Computed values

We ran r2SCAN+rVV10 on orthorhombic Zn3GeS4 in No. 25 and found that its cell volume per atom is 21.2 Å³/atom.

We ran PET-OMat-S (machine-learned potential) on Ti3Pt2NiSi3 in P3m1 (+2% uniaxial strain along [11-20]) and found that its cell volume per atom is 16.4 Å³/atom.

We ran MACE-MPA-0 (machine-learned potential) on AlB2-type TaB2 in P6/mmm (-1.5% biaxial strain in the (10-10) plane) and found that its cell volume per atom is 9.0 Å³/atom. Experimentally, unstrained TaB2 (P6/mmm) has a volume of 8.93 Å³/atom (diffraction).

We ran HSE06+D3 on triclinic Hf3PtSe8 in No. 1 (-1% isotropic strain within the (001) plane) and found that its cell volume per atom is 24.3 Å³/atom.

We ran LDA on cubic elemental silicon in No. 206 and found that its cell volume per atom is 17.7 Å³/atom. In the lab, Si (Ia-3) shows a volume of 18.26 Å³/atom (diffraction).

We ran r2SCANh on LiNbOsSn in F-43m and found that its cell volume per atom is 15.7 Å³/atom.

We ran HSE06 on cubic Ba6SnO8 in No. 225 (-1.5% isotropic strain within the (001) plane) and found that its cell volume per atom is 20.3 Å³/atom.

We ran r²SCAN on Ag5Cu3 in P2/m (+0.8% biaxial strain in the (001) plane) and found that its cell volume per atom is 15.2 Å³/atom.

We ran r²SCAN on Au2CdSiSe4 in Pmn21 and found that its cell volume per atom is 25.8 Å³/atom.

We ran HSE06 on Ta6V2Pd in Immm and found that its cell volume per atom is 16.6 Å³/atom.

We ran r²SCAN on orthorhombic MoRu5 in No. 65 (-1% isotropic strain within the (001) plane) and found that its cell volume per atom is 13.8 Å³/atom.

When tetragonal BaNa4Y4 in No. 139 is calculated with SevenNet-0 (machine-learned potential), the cell volume per atom is 35.5 Å³/atom.

We ran vdW-DF2 on kesterite copper zinc tin selenide (-2% [100] uniaxial strain) and found that its cell volume per atom is 26.3 Å³/atom. When unstrained Cu2ZnSnSe4 (I-42m) is measured, the volume is 22.93 Å³/atom (diffraction).

We ran r²SCAN on tetragonal AlAu5P in No. 123 and found that its cell volume per atom is 17.6 Å³/atom.

We ran r2SCAN+D3(BJ) on orthorhombic carbon diselenide in No. 64 (at p = 1 GPa) and found that its cell volume per atom is 26.1 Å³/atom.

We ran PBEsol on trigonal PtCu3Al6 in No. 156 and found that its cell volume per atom is 15.0 Å³/atom.

When RuIrAg3Al5 in Cm is calculated with r²SCAN, the cell volume per atom is 16.7 Å³/atom.

We ran PET-OMat-S (machine-learned potential) on orthorhombic Ba2MnS3 in No. 62 (remark: not the ground state) and found that its cell volume per atom is 27.9 Å³/atom. In experiments on Ba2MnS3 (Pnma), the volume is 26.93 Å³/atom (diffraction).

When KSbBr4 in C2/m is calculated with SevenNet-0+D3(BJ) (machine-learned potential), the cell volume per atom is 34.1 Å³/atom.

We ran LDA on monoclinic Li5RhO4 in No. 12 and found that its cell volume per atom is 9.6 Å³/atom.

We ran PBEsol on hexagonal Cr2TiW2N5 in No. 187 (P-6m2 ordering, 10% unlike pairs) and found that its cell volume per atom is 9.2 Å³/atom.

We ran PET-OMat-S (machine-learned potential) on tetragonal HfRu2Cu in No. 123 (at p = 12 GPa) and found that its cell volume per atom is 14.1 Å³/atom.

When trigonal TiSn2O6 in No. 162 is calculated with PBEsol, the cell volume per atom is 11.3 Å³/atom.

When NiAs-type AlAs in P63/mmc (+1% uniaxial strain along [0001]) is calculated with TPSS, the cell volume per atom is 18.4 Å³/atom. In experiments on unstrained AlAs (F-43m), the volume is 22.67 Å³/atom (diffraction).